| Formula | Symmetry | Case | Functional | Remark | Computed E_gap [eV] | experiment |
|---|---|---|---|---|---|---|
| ordered In0.6Al0.3Ga0.1P | Pm | - | DFT (PBEsol) | - | 1.02 | - |
| In3AlGa2As3Sb3 | P31m | - | evGW@r2SCAN | - | 0.50 | - |
| ordered Al0.625Ga0.375Sb0.5As0.5 | Cm | - | hybrid DFT (HSE06) | - | 0.70 | - |
| AgZn2Ga(11-20) | R3m | 5.8 Å film | hybrid DFT (HSE06) | - | 0.00 | - |
| Cr3Si-type Ti3Pt | - | - | hybrid DFT (HSE06) | - | 0.00 | band gap = 0 eV (a metal, no gap) |
| BaSO4 (barium sulfate) | Pnma | (100) surface plane, 4.4 Å film | HSE12+SOC | - | 7.04 | - |
| Zr3Al2O | P4132 | - | hybrid DFT (HSE06) | - | 0.00 | - |
| Sr2Ag(101) | I4/mcm | 10.5 Å film | DFT (PBEsol) | - | 0.00 | - |
| NbIrCo(10-10) | P63/mmc | 10.9 Å film | DFT (r2SCAN) | - | 0.00 | - |
| Sr3SiO | Pnma | (001) surface, 10.6 Å film | AM05 | doubtful | 0.45 | Sr3SiO (Pnma): optical gap = 0.84 eV (from a Tauc plot for a direct gap, at room temperature, by diffuse reflectance, on a pressed powder) |
| TiSe2 | - | (001) film, about 8 Å thick, with Te for the outermost Se | hybrid DFT (HSE06) | - | 0.00 | - |
| RhCoP(101) | P4/nmm | 9.0 Å film | hybrid DFT (HSE06) | - | 0.00 | - |
| Y2Ru4BCP2 | C2/m | - | r2SCAN+SOC | - | 0.00 | - |
| Ba5AgZn4(110) | P4/mmm | 11.3 Å film | optB88-vdW | - | 0.00 | - |
| Zr3Ir2PdAl3 | P-62m | (10-10) surface, 18.5 Å film | hybrid DFT (HSE06) | - | 0.00 | - |
| Sc3P(010) | Pnma | 12.4 Å film | DFT (r2SCAN) | - | 0.00 | - |